Computed values

Formula; Space group; System; lab value; Theory; Remark; Result
MnFePdNi; P2/m, monoclinic; -; -; GGA-PBEsol; not the ground state; "Poisson's ratio (Hill average) 0.304; longitudinal speed of sound in a polycrystal 5.508 km/s; transverse speed of sound in a polycrystal 2.925 km/s; elastic Debye temperature 419.2 K"
Mn₃PbGe₂; P6/mmm, hexagonal; -; -; GGA-PBEsol; -; "Poisson's ratio (Hill average) 0.246; longitudinal speed of sound in a polycrystal 5.203 km/s; transverse speed of sound in a polycrystal 3.018 km/s; elastic Debye temperature 397.6 K"
MoCr4Zn; F-43m; -; -; r2SCAN meta-GGA; -; "Poisson's ratio (Hill average) 0.304; longitudinal speed of sound in a polycrystal 6.802 km/s; transverse speed of sound in a polycrystal 3.609 km/s; elastic Debye temperature 516.5 K"
Rb₂PdH₆; Fm3̄m, cubic; -; -; SOGGA; -; "Poisson's ratio (Hill average) 0.292; longitudinal speed of sound in a polycrystal 2.820 km/s; transverse speed of sound in a polycrystal 1.528 km/s; elastic Debye temperature 199.0 K"
BaCuZn3; Pm-3m; -; -; HSE06 hybrid DFT; -; "Poisson's ratio (Hill average) 0.264; longitudinal speed of sound in a polycrystal 3.616 km/s; transverse speed of sound in a polycrystal 2.047 km/s; elastic Debye temperature 239.3 K"
Mg4La4CdHg3In4; P-43m; -; -; r2SCAN meta-GGA; -; "Poisson's ratio (Hill average) 0.377; longitudinal speed of sound in a polycrystal 3.131 km/s; transverse speed of sound in a polycrystal 1.393 km/s; elastic Debye temperature 157.5 K"
double perovskite Ba₂MoNiO₆; -; -; -; r2SCAN meta-GGA; not the ground state; "Poisson's ratio (Hill average) 0.276; longitudinal speed of sound in a polycrystal 6.071 km/s; transverse speed of sound in a polycrystal 3.378 km/s; elastic Debye temperature 475.8 K"
Pt4In3Sn; I4/mmm; -; -; PET-OMAD-S (machine-learned potential); -; "Poisson's ratio (Hill average) 0.427; longitudinal speed of sound in a polycrystal 3.447 km/s; transverse speed of sound in a polycrystal 1.233 km/s; elastic Debye temperature 160.1 K"
TaB₁₂; Fm3̄m, cubic; -; -; r2SCAN meta-GGA; -; "Poisson's ratio (Hill average) 0.204; longitudinal speed of sound in a polycrystal 9.700 km/s; transverse speed of sound in a polycrystal 5.912 km/s; elastic Debye temperature 990.5 K"
Cs₃SF; Pm3̄m, cubic; -; -; DFT-LDA; -; "Poisson's ratio (Hill average) 0.319; longitudinal speed of sound in a polycrystal 3.227 km/s; transverse speed of sound in a polycrystal 1.664 km/s; elastic Debye temperature 175.7 K"
HfPdPb; F4̄3m, cubic; -; -; GGA-PBEsol; -; "Poisson's ratio (Hill average) 0.315; longitudinal speed of sound in a polycrystal 3.945 km/s; transverse speed of sound in a polycrystal 2.051 km/s; elastic Debye temperature 245.9 K"
TiTcPdAl; F4̄3m, cubic; -; -; r2SCAN meta-GGA; -; "Poisson's ratio (Hill average) 0.272; longitudinal speed of sound in a polycrystal 6.537 km/s; transverse speed of sound in a polycrystal 3.661 km/s; elastic Debye temperature 498.3 K"
Ti₃GaC; Pm3̄m, cubic; -; -; DFT-LDA; -; "Poisson's ratio (Hill average) 0.249; longitudinal speed of sound in a polycrystal 7.633 km/s; transverse speed of sound in a polycrystal 4.413 km/s; elastic Debye temperature 610.8 K"
TiMo₂; Fd3̄m, cubic; -; -; GGA-PBEsol; -; "Poisson's ratio (Hill average) 0.354; longitudinal speed of sound in a polycrystal 6.077 km/s; transverse speed of sound in a polycrystal 2.890 km/s; elastic Debye temperature 380.5 K"
Nb₆FeRu; Pm3̄, cubic; -; -; r2SCAN meta-GGA; -; "Poisson's ratio (Hill average) 0.342; longitudinal speed of sound in a polycrystal 5.908 km/s; transverse speed of sound in a polycrystal 2.894 km/s; elastic Debye temperature 379.8 K"
Cd3PbS4; Pm-3m; -; -; r2SCAN meta-GGA; -; "Poisson's ratio (Hill average) 0.297; longitudinal speed of sound in a polycrystal 4.296 km/s; transverse speed of sound in a polycrystal 2.310 km/s; elastic Debye temperature 274.5 K"
NbAu2; Fd-3m; -; -; r2SCAN meta-GGA; -; "Poisson's ratio (Hill average) 0.424; longitudinal speed of sound in a polycrystal 3.809 km/s; transverse speed of sound in a polycrystal 1.380 km/s; elastic Debye temperature 177.7 K"
TiTcPtAl; F-43m; -; -; r2SCAN meta-GGA; -; "Poisson's ratio (Hill average) 0.262; longitudinal speed of sound in a polycrystal 6.078 km/s; transverse speed of sound in a polycrystal 3.451 km/s; elastic Debye temperature 469.5 K"
LaLuMn₂Al₆; Fm3̄m, cubic; -; -; r2SCAN meta-GGA; -; "Poisson's ratio (Hill average) 0.270; longitudinal speed of sound in a polycrystal 5.558 km/s; transverse speed of sound in a polycrystal 3.119 km/s; elastic Debye temperature 388.9 K"
Sr₆SnSiNF; F4̄3m, cubic; -; -; r2SCAN meta-GGA; -; "Poisson's ratio (Hill average) 0.178; longitudinal speed of sound in a polycrystal 4.565 km/s; transverse speed of sound in a polycrystal 2.857 km/s; elastic Debye temperature 310.4 K"
rock-salt ScP; Fm-3m; -; -; r2SCAN meta-GGA; -; "Poisson's ratio (Hill average) 0.221; longitudinal speed of sound in a polycrystal 7.657 km/s; transverse speed of sound in a polycrystal 4.580 km/s; elastic Debye temperature 566.8 K"
FePd₃; I4/mmm, tetragonal; -; -; r2SCAN meta-GGA; -; "Poisson's ratio (Hill average) 0.350; longitudinal speed of sound in a polycrystal 4.953 km/s; transverse speed of sound in a polycrystal 2.377 km/s; elastic Debye temperature 327.1 K"
Lu₆Ga₂N; Fm3̄m, cubic; -; -; r2SCAN meta-GGA; -; "Poisson's ratio (Hill average) 0.241; longitudinal speed of sound in a polycrystal 3.646 km/s; transverse speed of sound in a polycrystal 2.130 km/s; elastic Debye temperature 252.4 K"
AuSbAs; P2₁3, cubic; constrained to the AuBiAs lattice; -; r2SCAN meta-GGA; -; "Poisson's ratio (Hill average) 0.327; longitudinal speed of sound in a polycrystal 3.370 km/s; transverse speed of sound in a polycrystal 1.709 km/s; elastic Debye temperature 197.5 K"
HgCu7; Fm-3m; -; -; r2SCAN meta-GGA; -; "Poisson's ratio (Hill average) 0.385; longitudinal speed of sound in a polycrystal 4.311 km/s; transverse speed of sound in a polycrystal 1.867 km/s; elastic Debye temperature 268.8 K"
alpha-Sn; Fd-3m; -; "Debye temperature = 210 K (gray); Sn (I41/amd): longitudinal speed of sound = 3.32 km/s (293 K, isotropic solid), transverse speed of sound = 1.67 km/s (polycrystal, 295 K); Sn (bct, I41/amd): Vickers hardness = 5 kgf/mm² (annealed); Sn (tetragonal, I41/amd): Poisson's ratio = 0.33 (298 K)"; GGA-PBEsol; -; "Poisson's ratio (Hill average) 0.275; Vickers hardness (empirical estimate) 3.346 GPa; longitudinal speed of sound in a polycrystal 3.558 km/s; transverse speed of sound in a polycrystal 1.981 km/s; elastic Debye temperature 201.0 K"
V7Ni; Im-3m; -; -; r2SCAN meta-GGA; -; "Poisson's ratio (Hill average) 0.416; longitudinal speed of sound in a polycrystal 6.058 km/s; transverse speed of sound in a polycrystal 2.296 km/s; elastic Debye temperature 331.7 K"
Mg₂Pd₆B; Fm3̄m, cubic; -; -; r2SCAN meta-GGA; -; "Poisson's ratio (Hill average) 0.340; longitudinal speed of sound in a polycrystal 5.026 km/s; transverse speed of sound in a polycrystal 2.475 km/s; elastic Debye temperature 338.6 K"
cubic BaTiO₃; -; -; BaTiO3 (P4mm): Poisson's ratio = 0.34 (296 K), longitudinal speed of sound = 5.65 km/s (293 K, sample density 5.5 g/cm3), transverse speed of sound = 3160 m/s, or 3.16 km/s (298 K, poled ceramic, constant D); r2SCAN meta-GGA; -; "Poisson's ratio (Hill average) 0.230; longitudinal speed of sound in a polycrystal 7.476 km/s; transverse speed of sound in a polycrystal 4.425 km/s; elastic Debye temperature 624.3 K"
LiTlGeF₆; F4̄3m, cubic; -; -; GGA-PBEsol; -; Poisson's ratio (Hill average) 0.396
TaMo; Fd3̄m, cubic; constrained to the WMo lattice; -; r2SCAN meta-GGA; -; "Poisson's ratio (Hill average) 0.366; longitudinal speed of sound in a polycrystal 5.289 km/s; transverse speed of sound in a polycrystal 2.430 km/s; elastic Debye temperature 325.0 K"
MnPd₂Ni; P4/mmm, tetragonal; -; -; GGA-PBEsol; not the ground state; "Poisson's ratio (Hill average) 0.346; longitudinal speed of sound in a polycrystal 5.014 km/s; transverse speed of sound in a polycrystal 2.433 km/s; elastic Debye temperature 342.5 K"